DFT results

DFT-r2SCAN run on hexagonal Al4SiC4 [P63cm, No. 185] finished: ΔHf = -0.2 eV/atom
DFT-r2SCAN run on trigonal CrVGeC [P-3m1, No. 164] finished: ΔHf = -0.3 eV/atom
DFT-r2SCAN run on Ca7Ta12SiO38 [R3] finished: ΔHf = -3.1 eV/atom
DFT-r2SCAN run on cubic Ca-Sn compound CaSn3 [Pm-3m, No. 221] finished: ΔHf = -0.4 eV/atom [measured: formation enthalpy -180 kJ/mol, or -0.466 eV per atom (give or take 0.044, at 298 K)]
r2SCAN+rVV10 run on LiCdBO3 [P-1] finished: ΔHf = -2.2 eV/atom
DFT-HSE06 run on orthorhombic calcium thioaluminate [Fddd, No. 70] finished: ΔHf = -1.6 eV/atom
DFT-r2SCAN run on HfNbGe [Pnma] finished: ΔHf = -0.7 eV/atom
DFT-PBEsol run on β-Mn-type Al2Mo3C finished: ΔHf = -0.2 eV/atom